DFT results

O10Pb4Zr3 [#139] by DFT-LDA (remark: doubtful: it includes the strain energy of another functional's geometry) => heat of formation -2.64 eV/atom
GeNi3Pd3Si5 [#99], uniaxial [110] strain of -1.2% by HSE => density of states within about 0.4 eV of the Fermi energy 0.227 states/eV per atom, E_strain 1.559 meV per atom, σ_uniaxial (tensile > 0) -3.114 GPa
ZnN6 [C2], at 4 GPa by HSE => calculated smallest direct gap 4.205 eV, median energy of optical excitations 7.121 eV
Ga2In2SSe3 [#6], -1.2% (001) biaxial strain by EV93 => average electron effective mass 0.23 m_0
InPbS3 [#12] by r2SCAN+D3(BJ) => heat of formation -0.36 eV/atom
HfSe4Te [#12] by rev-vdW-DF2 => heat of formation -0.66 eV/atom
C6H13ClN2 [#36], P = 2 GPa by MACE-MPA-0+D3(BJ) (machine-learned potential) (remark: doubtful: it relaxed to a cell whose proportions differ from the given one's by over 8%) => V/N 8.5 Å³/atom; vs measured: C6H13ClN2 (Cmc21) at ambient pressure: volume 8.63 Å³/atom (295 K, diffraction)
Ta7Au6 [R-3m] by r²SCAN => V/N 17.8 Å³/atom
9R-ZnS [R3m] by GGA-PBEsol => Hill shear modulus 34.32 GPa, E_Hill 89.89 GPa, stiffness matrix element C11 127.9 GPa, stiffness matrix element C12 59.56 GPa, stiffness matrix element C13 46.42 GPa; vs measured: ZnS (phase not stated): Young's modulus 75 GPa (polycrystal, CVD); ZnS (sphalerite, F-43m): shear modulus 32.3 GPa (isotropic polycrystalline average)
CdHgSe2 [#227] by GGA-PBEsol => V/N 22.6 Å³/atom
Mo2O8TaW [#10] by GGA-PBEsol => heat of formation -2.12 eV/atom
Sr3NbN3 [Cmcm], on the lattice of Ca3NbN3 by DFT-LDA => calculated bandgap energy 0.45 eV